According to LDA, CdZn3S4 in P3m1 has a volume of 19.7 A^3/atom.
At the GGA-PBEsol level, L10 NiCu in #123 (+1% axial strain along [110] at fixed cross-section) (remark: doubtful) shows an average DOS within approximately ±0.2 eV of the Fermi level of 1.165 states/eV per atom.
At the PET-OMAD-S (machine-learned potential) level, Sb2S in P4/nmm (remark: doubtful: it includes the strain energy of another functional's geometry) shows a heat of formation of 0.09 eV per atom.
As measured, unstrained ZnS (8-layer polytype, P63mc) has a volume of 19.71 Å³/atom (diffraction). At the GGA-PBEsol level, 8H-ZnS (under biaxial strain of -3% in the (0001) plane) shows a volume of 18.5 A^3/atom.
At the r²SCAN level, HfSSe in #156 ([0001] axis strained uniaxially by +1.5%) shows a calculated VBM–CBM gap of 0.85 eV.
At the r²SCAN level, Sr₂TiIrO₆ in #124 (remark: doubtful: it includes the strain energy of another functional's geometry) shows a total-energy difference E − E(ordered I4/m) of 18.15 meV atom⁻¹.
At the PET-OMat-S (machine-learned potential) level, Ag₄VO₄ in #82 (under biaxial strain of +0.5% in the (100) plane) shows an E_strain of 0.218 meV atom⁻¹ and a direction-averaged in-plane stress σ_ip (positive for tension) of 0.435 GPa.
According to GGA-PBE, CuInO₂ in #166 (using the CuRhO₂ cell parameters) has an average electron effective mass of 0.46 m_e.
According to GGA-PBEsol, Al2PAs in R3m (+3.6% shear strain between [0001] and [1-100]) (remark: without LO-TO splitting) has a highest Γ-point phonon frequency of 416 cm⁻¹.
According to GGA-PBEsol, Sn₂Pb₃Ge₅ in #119 has a volume of 30.4 A^3/atom.
According to GGA-PBEsol, Ti₃CN₂ in #69 has a volume of 9.5 A^3/atom.
According to CHGNet 0.3.0 (machine-learned potential), LiMg₂Mn₃O₈ in #160 (under biaxial strain of -2.4% in the (0001) plane) has a volume of 10.3 A^3/atom.
According to revPBE, Hf₄S₅Se₃ in #8 has a calculated direct band gap of 0.209 eV.
In the lab, HfSiO4 (phase not stated) shows a density of 6.97 g/cm³. According to r²SCAN, HfSiO₄ in #46 has a density ρ of 3.012 g/cm3, a mean NN distance of 1.715 Å, a cell length a of 5.539 Å, a unit-cell edge length b of 10.03 Å, a unit cell dimension c of 10.74 Å and an average Hf-site bond length (4 nearest neighbors) of 1.922 Å.
At the GGA-PBEsol level, Sr₃HfTiO₇ in #107 shows a direction-averaged hole mass m_h (harmonic mean) of 1.387 m_e.
According to PW91, YMnGa in #129 has a net spin moment of 0.78 μ_B/atom.
At the GGA-PBEsol level, hexagonal Gd₂O₃ (-4.5% axial strain along [11̄00] at fixed cross-section) shows a largest single-site spin moment (m_max) of 6.736 μB, an E_strain of 23.22 meV atom⁻¹ and a uniaxial stress (+ tensile, − compressive) of -12.36 GPa.
According to LDA, SiS2-type BeCl₂ (+4.5% axial strain along [001] at fixed cross-section) has an average electron effective mass of 0.37 m_e.
At the GFN1-xTB (tight binding) level, a sheet of W2Se3S shows a direction-averaged hole mass m_h (harmonic mean) of 0.785 m_e.
According to GGA-PBE, a sheet of CuTe (+4.5% biaxial strain in its plane) has an average DOS within approximately ±0.2 eV of the Fermi level of 0.458 states/eV per atom, an E_strain of 21.48 meV atom⁻¹ and a mean normal membrane stress (tension positive) of 2.165 N/m.
At the PET-OMAD-S (machine-learned potential) level, InTaC₂ in #186 shows a bulk modulus of 148 GPa.
According to GGA-PBEsol, HfTa₂Nb₂N₅ in #107 (I4mm-ordered, unlike-pair fraction 40%) has a volume of 10.7 A^3/atom.
At the PET-OMat-S (machine-learned potential) level, ScInAl2N4 in Pm shows a volume of 12.7 A^3/atom.
According to LDA, a sheet of CdO (under an in-plane biaxial strain of -2.4%) has a Γ-point frequency of the computational cell's topmost phonon branch of 544.9 cm⁻¹.